WGeSi in Ibam, uniaxially strained by -2.4% along [010] by DFT-r2SCAN => volume 14 A^3/atom
Sc4AlN5 in I4/mmm, uniaxially strained by -2% along [100] by SevenNet-l3i5+D3(BJ) (machine-learned potential) => volume 11 A^3/atom
hafnium orthosilicate in P4/mmm by DFT-r2SCAN => mass density 8.027 g/cm³, average nearest-neighbor distance 2.055 Å, cell parameter a 3.395 Å, lattice parameter c 4.856 Å, average distance from the Si site to its 8 nearest neighbors 2.038 Å; vs experimental value: HfSiO4 (hafnon, I41/amd): density = 6.97 g/cm³ (calculated from X-ray cell, synthetic)
GaAl2BAs4 in P3m1 by DFT-PBE => formation energy -0.2 eV per atom
cubic SrVO3, under biaxial strain of +1% in the (111) plane, other dimensions fixed by DFT-PBEsol => DOS near EF (about ±0.2 eV) 0.321 states/eV per atom, maximum spin magnetic moment on a single atom 0.000 μ_B, strain energy Es 3.119 meV atom⁻¹, mean in-plane stress σ∥ (positive = tensile) 4.595 GPa
zinc-blende gallium(III) nitride by DFT-PBE => hole effective mass (harmonic mean over directions) 0.336 m0; vs experimental value: GaN (hexagonal, P63mc): hole mass = 0.8 m_e (300 K)
TaNbC in P3m1, P3m1-ordered, unlike-pair fraction 40% by MACE-MPA-0 (machine-learned potential) => formation energy -0.6 eV per atom
rock-salt hafnium mononitride by DFT-PBE => volume 12 A^3/atom; vs experimental value: volume = 11.53 Å³/atom (diffraction)